DFT results

DFT (r2SCAN) predicts that Ca2Cl3CuKO2 (Amm2, no. 38) has a density of 3.07 g/cm3, a ΔE vs. competing phases of 57 meV/atom and an E_coh of 4.32 eV/atom.
DFT (r2SCAN) predicts that the potassium sodium oxide K5Na7O6 (C2, no. 5) has a formation enthalpy of -1.22 eV/atom.
r²SCAN+rVV10 gives ordered Zr0.5Ti0.5NCl (P2_1/m, no. 11) (NSP calculation) a calculated VBM–CBM gap of 1.35 eV.
DFT-PBE gives the chromium tin oxide Cr2SnO6 (P4_2/mnm, no. 136) a maximum magnetic moment on an individual atom of 1.72 Bohr magnetons, a saturation magnetic polarisation Js of 0.49 T, an unsigned degree of spin polarisation at EF of 100 % and a min(E_non-FM) − EFM of 36 meV per magnetic atom.
DFT (r2SCAN) predicts that the Na-Au-Bi compound NaAuBi (P4/nmm, no. 129) has a density of 9.19 g/cm3, a ΔE vs. competing phases of 90 meV/atom, an E_coh of 2.50 eV/atom and a density of states at the Fermi level of 0.39 per eV per atom.
DFT (r2SCAN) gives the hafnium tin antimonide Hf5Sn2Sb2 (Cmcm, no. 63) a formation enthalpy of -0.49 eV/atom.
DFT (r2SCAN) gives Eu2YbAs2 (R-3) a magnetization M of 2.80 μB/atom.
r²SCAN+rVV10 predicts that AlLiP2S6 (C2/c, no. 15) has a V/N of 20.5 Å³/atom.
r²SCAN+U gives the neodymium iron aluminum oxide Nd2FeAlO6 (P2_1/c, no. 14) a V/N of 11.3 Å³/atom.
DFT (r2SCAN) gives the barium zinc silicide BaZnSi (P6_3/mmc, no. 194) a V/N of 26.9 Å³/atom. In the lab, it shows a volume of 26.90 Å³/atom (diffraction).
r²SCAN+rVV10 predicts that Br6TeTl2 (Fm-3m, no. 225) has a density of 5.77 g/cm3, a ΔE vs. competing phases of 15 meV/atom and an E_coh of 2.44 eV/atom.
r²SCAN+rVV10 gives ordered Hg0.5Cd0.5S (P3m1, no. 156) a V/N of 25.3 Å³/atom.
DFT (r2SCAN) gives the Mg-Pd compound Mg3Pd (P6_3/mmc, no. 194) a V/N of 19.4 Å³/atom. In the lab, Mg3Pd (P63cm) shows a volume of 19.39 Å³/atom (293 K, diffraction).
the Hubbard-I limit (on PBEsol, with multiplets scaled to measurement) predicts that EuSb2O4Br (P4/mmm) has an energy to transfer an electron from the filled bands into the 4f shell of 2.71 eV and a rare-earth valence (Hubbard-I) of 3.
r²SCAN+rVV10 gives CaBe(OH)4 (Cc) a density of 2.41 g/cm3.
r²SCAN+rVV10 predicts that the potassium copper scandium selenide KCuScSe3 (Cmcm, no. 63) has a formation enthalpy of -1.29 eV/atom.